La2I5Br (Pm) by r²SCAN+rVV10 → heat of formation -1.8 eV/atom
V₃Co₂O₁₀ (P-1, no. 2) by r²SCAN → mean atomic volume 9 Å³/atom
SnIrHf (P-62m, no. 189) by r²SCAN → net magnetic moment μ 0.0 μ_B/atom
ZnCl₂ (I4₁/amd, no. 141) by HSE06 → theoretical bandgap 5.1 eV
FeMnF₄ (I4₁md, no. 109) by r²SCAN+U → theoretical minimum direct energy gap 2.98 eV
Cr₄ZrAs₂ (P4₂/mnm, no. 136) by r²SCAN → density 6.75 g/cm³, decomposition energy (negative if stable) 173 meV/atom, atomization energy per atom 3.95 eV/atom, electronic density of states at the Fermi level N(EF) 0.45 per eV per atom
Zr3N3TeF (Cmcm) by r²SCAN+rVV10 → net magnetic moment μ 0.0 μ_B/atom
CeKF₄ (I4₁/amd, no. 141) by r²SCAN+U → density 4.23 g/cm³, decomposition energy (negative if stable) 28 meV/atom
TiPa₂BaN₅ (Immm, no. 71) by HSE06 → net magnetic moment μ 0.0 μ_B/atom
CaPd6B3 (P-6m2) by r²SCAN → mean atomic volume 15 Å³/atom
AuPtGd (Pnma, no. 62) by r²SCAN → density 14.58 g/cm³, decomposition energy (negative if stable) 2 meV/atom, atomization energy per atom 5.38 eV/atom, electronic density of states at the Fermi level N(EF) 0.38 per eV per atom
NiPd2Cu (R-3m) by r²SCAN → mean atomic volume 13 Å³/atom
FeLu₂Li₂O₅ (P2₁/m, no. 11) by r²SCAN+U → mean atomic volume 11 Å³/atom
NaHF₂ (I4/mcm, no. 140) by HSE06 → theoretical bandgap 9.2 eV
Hf₃N₄ (P6₃/m, no. 176) by PBE → heat of formation -1.5 eV/atom
AlSrSiH (P3m1, no. 156) by derived from diffusion Monte Carlo on cohesion (with LDA's fixed nodes, against r²SCAN+rVV10) → DMC lowering of the cohesive energy 0.24 eV/atom
OsLa₃Ca₆ (P2₁/m, no. 11) by r²SCAN → mean atomic volume 41 Å³/atom
Ce3Sc4O12 (R3) by HSE06 → theoretical minimum direct energy gap 3.88 eV
IrRh₂O₆ (P4₂/mnm, no. 136) by r²SCAN → mean atomic volume 10 Å³/atom
Y₂LuP₃ (P-3m1, no. 164) by r²SCAN → net magnetic moment μ 0.0 μ_B/atom
α-CrF₄ by r²SCAN+U → heat of formation -2.6 eV/atom [experiment: formation enthalpy -1203 kJ/mol (give or take 0.027, at 298 K, from gas-phase and heterogeneous equilibria)]
LiH₅TeO₆ (P1, no. 1) by r²SCAN+rVV10 → theoretical minimum direct energy gap 3.91 eV
PdCuBa₂O₄ (Pmma, no. 51) by r²SCAN → heat of formation -1.8 eV/atom
WGaCl₆ (P2₁/m, no. 11) by r²SCAN+U+rVV10 → density 3.49 g/cm³, decomposition energy (negative if stable) 23 meV/atom
MoKF₄ (P2₁/c, no. 14) by r²SCAN+U (remark: the magnetic order is undecided) → site magnetic moment (max.) 1.70 μ_B, net magnetization 0.00 T, E(lowest non-FM order) − E(FM) -0.2 meV per magnetic atom
FeTb₂Si₂ (C2/m, no. 12) by r²SCAN → G 65 GPa, E 158 GPa
perovskite KCuF3 (I4/mcm) by HSE06+D3 → mean atomic volume 13 Å³/atom [experiment: volume 13.48 Å³/atom (diffraction)]
Li₅Sb (P6/mmm, no. 191) by PBE → heat of formation -0.4 eV/atom
Sn₃Sr₅ (I4/mcm, no. 140) by r²SCAN → net magnetic moment μ 0.0 μ_B/atom
AgI (Fm-3m) by r²SCAN → high-frequency dielectric constant ε∞ (r2SCAN) 6.61 [experiment: AgI (zincblende, F-43m): electronic permittivity 4.9]
KSc2F7 (Cmmm) by PBE → density 3.00 g/cm³, decomposition energy (negative if stable) 10 meV/atom, atomization energy per atom 5.47 eV/atom
Na3Mg2PCl4 (R-3m) by HSE06 → theoretical minimum direct energy gap 3.60 eV